Q: What does r²SCAN+rVV10 give for the (101) surface of MgHgSn2As4 (I-4) (remark: may be polar)?
A: The surface energy is 0.71 J/m2.

Task: estimate the r²SCAN+rVV10 result for CoSc7Br12 (R-3, No. 148).
Answer: net magnetic moment 0.00 μB/atom

Task: estimate the HSE result for BaMgF4 (Cmcm, No. 63).
Answer: computed band gap 9.44 eV
Measurements on BaMgF4 (Cmc21) find an optical gap of 9.5 eV (absorption onset from transmission and excitation spectra).

Task: estimate the r²SCAN result for Ba24CrHf5O36 (P-1, No. 2) (remark: the magnetic order is undecided).
Answer: net magnetic moment 0.03 μB/atom

Q: What does GGA-PBEsol give for Ba3CrO6 (R-3, No. 148)?
A: The net magnetic moment is 0.00 μB/atom.

Q: What does r²SCAN give for Ti2GeC MAX phase (face: (0 0 1))?
A: The surface energy of the lowest termination of (001) is 1.94 J/m² and the work function of the lowest termination of (001) is 5.55 eV.

Task: estimate the r²SCAN result for ScTa2C3 (Immm, No. 71).
Answer: shear modulus 217 GPa and Young's modulus 519 GPa

Q: What does HSE06 with spin-orbit coupling where it matters, at 300 K give for Au2Al2Te3Se (C2, No. 5)?
A: The density-of-states mass of the holes in HSE06 is 0.36 mₑ.

Q: What does r²SCAN+rVV10 give for SrSb2 (C2/m, No. 12)?
A: The elongation of the equilibrium shape is 1.17, the flatness of the equilibrium shape is 1.203, the mean surface energy of the equilibrium shape is 0.47 J/m² and the formation energy of a 5 nm particle is -0.580 eV per atom.

Q: What does r²SCAN+rVV10 give for NaZr4Se8 (R-3m, No. 166)?
A: The elongation of the equilibrium shape is 1, the flatness of the equilibrium shape is 2.63, the share of the equilibrium shape on its main form of face is 45 %, the mean surface energy of the equilibrium shape is 0.41 J/m², the formation energy of a 5 nm particle is -1.473 eV per atom and the sphericity of the equilibrium shape is 0.79.

Q: What does r²SCAN give for Ba24NiMo7O48 (P1)?
A: The formation energy is -2.71 eV/atom.

Q: What does QSGW with the vertex give for Zn3Se2S (Cc, No. 9)?
A: The band gap by QSGW with the vertex is 3.23 eV and the least direct gap by QSGW with the vertex is 3.23 eV.

Q: What does HSE give for Cs6OCl4 (R-3c, No. 167)?
A: The computed band gap is 3.36 eV.

Q: What does DD-r²SCANH with spin-orbit coupling give for Na4Ge2Se5 (P-1, No. 2)?
A: The computed band gap is 3.25 eV.

Q: What does r²SCAN give for WPt(101) surface (P4/mmm, No. 123)?
A: The work function is 5.20 eV.

Q: What does HSE06, as a correction to r²SCAN give for BaNb2O6(100) surface (Pmma, No. 51) (remark: about 1.2 eV more on a face of like energy; the crystal distorts in a learned potential)?
A: The electron affinity by HSE06 is 3.14 eV and the ionisation energy by HSE06 at the most stable face is 6.45 eV.